Formula & Symmetry & Case & experimental value & Theory & Remark & Result \\
\hline
rhombohedral YInSc3N5 & R3m & - & - & GGA-PBEsol & - & computed smallest valence-to-conduction band gap at the same k-point 1.260 eV \\
monoclinic PdTlRbF3Br & Pm & +1% biaxial strain in the (001) plane & - & GW (G0W0@HSE06) & - & computed smallest valence-to-conduction band gap at the same k-point 4.898 eV \\
monoclinic TiS2 & P2_1/c & - & - & HSE & - & computed smallest valence-to-conduction band gap at the same k-point 1.156 eV \\
monoclinic BiLa3O3 & C2/m & - & - & GGA-PBEsol & - & computed smallest valence-to-conduction band gap at the same k-point 0.693 eV \\
tetragonal Ba2LiNS & P4/mmm & - & - & rMGGAC & doubtful: the gap is so narrow that the bands may be crossed or inverted & computed smallest valence-to-conduction band gap at the same k-point 0.353 eV \\
h-GaTe & - & +1.8% shear strain between [11-20] and [1-100] & GaTe (P63/mmc): smallest direct gap = 1.45 eV (film, optical transmission) & HSE06+D3(BJ) & - & computed smallest valence-to-conduction band gap at the same k-point 1.481 eV; E_strained − E_unstrained 0.928 meV/atom; shear stress 0.601 GPa \\
tetragonal BeCN2 & I-42d & at 3 GPa & - & HSE & - & computed smallest valence-to-conduction band gap at the same k-point 5.796 eV \\
scheelite NbLaO4 & - & - & NbLaO4 (monoclinic fergusonite, C2/c): band gap = 4.35 eV (powder, UV-vis diffuse reflectance) & HSE & - & computed smallest valence-to-conduction band gap at the same k-point 5.949 eV \\
orthorhombic GaIn4P4Sb & Imm2 & at 4.5 GPa & - & N12-SX & - & computed smallest valence-to-conduction band gap at the same k-point 1.288 eV \\
orthorhombic AlIn2ScN4 & Cmmm & at 3 GPa & - & HSE & - & computed smallest valence-to-conduction band gap at the same k-point 2.341 eV \\
tetragonal MgS & P4/nmm & - & - & DFT-LDA & - & computed smallest valence-to-conduction band gap at the same k-point 2.097 eV \\
tetragonal Na2K2SSe & P4mm & - & - & HSE & - & computed smallest valence-to-conduction band gap at the same k-point 3.187 eV; optical transition energy (median) 6.907 eV \\
tetragonal Zn3Mg2Te5 & I-4m2 & -0.75% uniaxial strain along [110] & - & HSE12s & - & computed smallest valence-to-conduction band gap at the same k-point 2.525 eV \\
tetragonal AlRbSiO4 & I-4 & - & - & HSE & - & computed smallest valence-to-conduction band gap at the same k-point 6.143 eV \\
monoclinic Bi2BaO4 & C2/m & - & - & GLLB-SC & - & computed smallest valence-to-conduction band gap at the same k-point 3.801 eV \\
monoclinic ZrInCuSe3 & P2_1/m & - & - & HSE & - & computed smallest valence-to-conduction band gap at the same k-point 0.815 eV; directionally averaged hole effective mass (harmonic mean) 0.354 m₀ \\
orthorhombic ZnCd3O4 & Cmmm & - & ZnCd3O4 (alloy, Fm-3m): optical gap = 2.8 eV & r²SCAN & doubtful: the gap is so narrow that the bands may be crossed or inverted & computed smallest valence-to-conduction band gap at the same k-point 0.057 eV \\
zinc-blende AlAs & - & - & smallest direct gap = 3.14 eV (zincblende, 300 K, transmission) & evGW0@r2SCAN & - & computed smallest valence-to-conduction band gap at the same k-point 3.322 eV \\
monoclinic SnPdSe4 & C2/m & - & - & PBEsol0 & - & computed smallest valence-to-conduction band gap at the same k-point 1.404 eV \\
hexagonal BeRbSb & P-6m2 & - & - & mTASK & - & computed smallest valence-to-conduction band gap at the same k-point 2.845 eV \\
Zr3N4 & C2/m & - & Zr3N4 (cubic Th3P4 type, I-43d): band gap = 1.6 eV (direct; spectroscopy combined with theory, soft X-ray spectroscopy) & HSE & - & computed smallest valence-to-conduction band gap at the same k-point 1.754 eV \\
monoclinic RhLaLi2O4 & P2/m & - & - & r²SCAN & - & computed smallest valence-to-conduction band gap at the same k-point 1.657 eV \\
tetragonal ZnMgO2 & I4_1/amd & -2.25% biaxial strain in the (001) plane, other dimensions held & ZnMgO2 (alloy, P63mc): band gap = 4.5 eV (film) & MGGAC & - & computed smallest valence-to-conduction band gap at the same k-point 4.506 eV \\
monoclinic Sn2SiGe5 & Cm & - & - & HSE & - & computed smallest valence-to-conduction band gap at the same k-point 0.414 eV \\